Calculations on H3C–Si–CH2–Si–OH dimers at −1% strain with r²SCAN ΔSCF with a full core hole yield a O 1s shift of 0.13 eV and a Si 2p shift of the left atom of 0.73 eV.
With r²SCAN+rVV10, we obtain for tetragonal Sr3Al2O5Cl2 (#139) a net magnetic moment of 0.00 μB per atom.
With r²SCAN+rVV10, we obtain for the (10-12) surface of Zr2GaC (P63/mmc) a surface energy of 2.24 J/m².
Calculations on the (210) facet of cubic TaMnFeSi (#216) (non-spin-polarized) with DFT (r2SCAN) yield a surface energy of 3.41 J/m².
Calculations on orthorhombic Ba3NiCu2 (#63) with DFT (r2SCAN) yield a formation energy of 0.04 eV per atom.
Calculations on tetragonal Cs2ZnO2 (#139) with DFT (r2SCAN) yield a volume of 26.8 Å³ per atom.
With DFT (r2SCAN), we obtain for L12 HoAl3 a formation energy of -0.45 eV per atom.
Calculations on trigonal Pb2CdO3 (#147) with r²SCAN+rVV10 yield a density of 8.00 g/cm³ and a cohesive energy of 3.83 eV/atom.
Calculations on trigonal LaLuAg2Pb2 (#156) with DFT (r2SCAN) yield a density of 10.14 g/cm³, an energy above competing phases of 1 meV/atom, a cohesive energy of 3.77 eV/atom and a states at Fermi level of 0.13 per eV per atom.
With DFT (r2SCAN), we obtain for tetragonal LaNiSb2 (#129) a volume of 24.6 Å³ per atom.
Calculations on the (001) facet of tetragonal HfCuSiAs (#129) with DFT (r2SCAN) yield a surface energy of 1.45 J/m².
With DFT (r2SCAN), we obtain for K2Zn(SO3)2 (R-3m) a density of 3.37 g/cm³ and a cohesive energy of 4.08 eV/atom.
Calculations on monoclinic Rb2CaHf11N16 (#14) with hybrid DFT (HSE06) yield a calculated band gap of 2.60 eV.
With r²SCAN+rVV10, we obtain for LiIrP (P4/nmm) a formation energy of -0.66 eV per atom.
Calculations on the (010) facet of orthorhombic NbO2Br (#40) with r²SCAN+rVV10 yield a semilocal ionisation energy of 7.57 eV and a semilocal electron affinity of 5.42 eV.
With the study of adsorption in HSE06 (starting from r²SCAN+rVV10's structures), we obtain for the (110) facet of monoclinic Cd2P3Cl (#15) an adsorption energy of CO by HSE06 of -0.32 eV.
Calculations on cubic LiMgRuGe (#216) with DFT (r2SCAN) yield a volume of 14.2 Å³ per atom.
With DFT (r2SCAN), we obtain for orthorhombic TlPbLaF6 (#44) a net magnetic moment of 0.00 μB per atom.
Calculations on hexagonal Th5Sn4 (#193) with DFT-PBE yield a density of 10.10 g/cm³, an energy above competing phases of -47 meV/atom, a cohesive energy of 5.49 eV/atom and a states at Fermi level of 0.81 per eV per atom.
Calculations on the (110) surface of B2 ScRu (Pm-3m) with DFT-PBE yield a surface energy of 1.83 J/m².
With DFT (r2SCAN), we obtain for tetragonal CaFeIrSi2 (#119) a formation energy of -0.68 eV per atom.
Calculations on Mg2SiO4 (Fddd) with DFT (r2SCAN) yield a volume of 10.4 Å³ per atom. Measurements on Mg2SiO4 (Pnma) find a volume of 10.34 Å³/atom (296 K, diffraction).
Calculations on rhombohedral Cs2PbB6O12 (#148) with r²SCAN+rVV10 yield a volume of 13.4 Å³ per atom.
Calculations on hydrogen at an interstitial site in monoclinic ordered In0.5Al0.5S (#14) with the study of a defect (r²SCAN+rVV10, against HSE06's band edges) yield a defect's formation energy in mid-gap, under the growth that favours it of 1.43 eV.
Calculations on monoclinic LiVMoO6 (#8) with r²SCAN+U yield a volume of 11.6 Å³ per atom.
Calculations on rock salt ThS with DFT (r2SCAN) yield a net magnetic moment of 0.00 μB per atom.
Calculations on ZnTe:Cu ([Cu] = 10^18.02 cm⁻³, growth temperature 550 °C, anion share 1) with HSE (33% exact exchange) defect and phase energies in mass action yield a supersaturation of -0.521 eV.
Calculations on CdTe:P ([P] = 10^16.5 cm⁻³, growth temperature 1000 °C, anion share 0.6) with our DFT code (r²SCAN) yield a log10 of the holes per cm³ of 18.45, a log10 of the compensating charge per cm³ of 14.19, a log10 of the solubility per cm³ of 19.38 and a supersaturation of -0.913 eV.
With r²SCAN ΔSCF with a full core hole, we obtain for the H–Si–O–Si(O)–OH dimer structure a Si 2p shift of the left atom of 1.16 eV and a Si 2p shift of the right atom of 2.10 eV.
With DFT (LDA), we obtain for RbSrPd4 (F-43m) a density of 8.69 g/cm³ and a states at Fermi level of 0.43 per eV per atom.
Calculations on Th4Rh6Pd7 (Im-3m) with DFT (r2SCAN) yield a density of 12.38 g/cm³, an energy above competing phases of 84 meV/atom, a cohesive energy of 5.77 eV/atom and a states at Fermi level of 0.80 per eV per atom.
Calculations on CdTe:Li ([Li] = 10^17 cm⁻³, growth temperature 700 °C, anion share 1) with VASP (PBEsol) yield a log10 of the holes per cm³ of 17.80, a log10 of the compensating charge per cm³ of 14.39, a log10 of the solubility per cm³ of 20.90 and a supersaturation of -0.872 eV.